| Crystal | Symmetry | System | Functional | Remark | Result | observed |
|---|---|---|---|---|---|---|
| CaIrB | #187 | - | DFT (PBEsol) | - | formation energy -0.49 eV/atom | - |
| HfSiO4 | I41/amd | - | DFT (r2SCAN) | - | bulk modulus 244 GPa | - |
| PbZnSe2 | #8 | - | PET-OMAD-S (machine-learned potential) | - | volume 28.1 Å³/atom | - |
| PbSi2CGe2 | #156 | (11-20) biaxial strain, ε∥ = +3%, ε⊥ = 0 | DFT (PBEsol) | - | density of states within about 0.2 eV of the Fermi level 0.092 states/eV per atom; energy relative to the unstrained cell 20.78 meV/atom; mean in-plane stress, positive in tension 5.050 GPa | - |
| Ca2Pt3Si | #166 | - | MACE-MPA-0 (machine-learned potential) | - | shear modulus (Hill average) 54.26 GPa; Young's modulus (Hill average) 141.7 GPa; elastic constant C11 208.9 GPa; elastic constant C12 73.60 GPa; elastic constant C13 73.95 GPa; elastic constant C33 231.1 GPa | - |
| α-gallium(III) nitride | - | -1.2% [1-100] uniaxial strain | EV93 | - | calculated smallest direct gap 2.190 eV | unstrained GaN (P63mc): band gap 3.39 eV (bulk) |
| tin tetrahydride | #15 | P = 3 GPa | optPBE-vdW | - | volume 12.1 Å³/atom | - |
| MgZnSi2Sb4 | I-4 | - | hybrid DFT (HSE06) | doubtful: it includes the strain energy of another functional's geometry | formation energy -0.07 eV/atom | - |
| MnCo5 | #189 | - | DFT (PBEsol) | doubtful | transverse speed of sound in a polycrystal 3.804 km/s; elastic Debye temperature 579.0 K | - |
| SrAu3 | #166 | - | hybrid DFT (HSE06) | - | density of states within about 0.2 eV of the Fermi level 0.268 states/eV per atom; mean Fermi velocity 9.012 10⁵ m/s | - |
| magnesium telluride | #160 | P = 1 GPa | DFT (r2SCAN) | - | calculated band gap 3.26 eV | MgTe (F-43m) at ambient pressure: band gap 3.6 eV |
| KSrBiBr6 | #149 | - | DFT (PBEsol) | - | shear modulus (Hill average) 3.94 GPa; Young's modulus (Hill average) 10.55 GPa; elastic constant C11 22.04 GPa; elastic constant C12 13.69 GPa; elastic constant C13 7.65 GPa | - |
| TlGa4AlP6 | #156 | - | HISS | - | calculated smallest direct gap 2.004 eV; hole mass (harmonic mean over directions) 0.313 m_e; shear modulus (Hill average) 55.19 GPa; Young's modulus (Hill average) 137.5 GPa; elastic constant C11 171.2 GPa; elastic constant C12 52.13 GPa | - |
| ordered Cs1.5K0.5Te | #115 | - | DFT (r2SCAN) | - | density 3.372 g/cm³; mean distance to the nearest neighbour 3.795 Å; lattice constant a 6.228 Å; lattice constant c 8.798 Å; mean distance from the Te site to its 8 nearest neighbours 3.813 Å | - |
| Ga2B2AsP3 | #6 | lattice parameters set to Al2B2AsP3 values | DFT (r2SCAN) | - | mean distance to the nearest neighbour 2.088 Å; mean distance from the Ga site to its 4 nearest neighbours 2.331 Å | - |
| In2SnGeSe4 | #10 | - | hybrid DFT (HSE06) | - | elastic Debye temperature 210.8 K | - |
| silver tetracyanoborate | #215 | +0.75% [111] uniaxial strain | DFT (PBEsol) | - | volume 18.4 Å³/atom | - |
| ordered Mg0.8Zn0.2S | #160 | - | DFT (r2SCAN) | - | formation energy -1.52 eV/atom | - |
| MgCdV2O7 | #5 | - | PET-OMAD-S (machine-learned potential) | - | shear modulus (Hill average) 26.80 GPa; Young's modulus (Hill average) 73.38 GPa; highest zone-centre vibration of the computed cell 909.3 cm⁻¹; Poisson's ratio (Hill average) 0.369; longitudinal speed of sound in a polycrystal 5.625 km/s; transverse speed of sound in a polycrystal 2.565 km/s | - |
| Ag2InO4 | #88 | - | SevenNet-0 (machine-learned potential) | without LO-TO splitting | highest zone-center phonon 545 cm-1 | - |
| SbInSe2Te | #8 | lattice parameters set to SbGaSe2Te values | HSE12 | - | calculated band gap 0.55 eV | - |
| MgZr2Cu | P4mm | - | DFT (r2SCAN) | - | resistivity at 300 K 25.2 μΩ cm | - |
| HfReSi | #189 | lattice parameters set to TaReSi values | BLYP | - | calculated band gap 0.00 eV | - |
| BaRuZnGe2 | #119 | - | r²SCAN-L | - | density of states within about 0.2 eV of the Fermi level 0.625 states/eV per atom | - |
| ZrNbSiC | P63mc | on the lattice of ZrNbAlC | HSEsol+SOC | - | calculated band gap 0.00 eV | - |
| LaPtIn3 | #107 | +2% isotropic strain within the (001) plane | hybrid DFT (HSE06) | - | density of states within about 0.2 eV of the Fermi level 0.379 states/eV per atom; energy relative to the unstrained cell 4.110 meV/atom; mean in-plane stress, positive in tension 1.255 GPa | - |
| InGa4P2As3 | #119 | - | DFT (PBEsol) | - | electron effective mass 0.04 m_e | - |
| hafnium monosulfide | #194 | - | HISS | - | calculated band gap 0.00 eV | - |
| TiSi4C5 | P3m1 | - | DFT (PBEsol) | - | formation energy -0.19 eV/atom | - |
| Cu2SnSiO6 | #25 | - | N12 | not the ground state | volume 12.6 Å³/atom | - |
| Sr2ZnO3 | #62 | +2% isotropic strain within the (100) plane | MACE-MPA-0 (machine-learned potential) | - | energy relative to the unstrained cell 4.595 meV/atom; mean in-plane stress, positive in tension 2.292 GPa | - |
| cesium lead triiodide | #140 | - | DD-r²SCANH | - | calculated band gap 2.59 eV | - |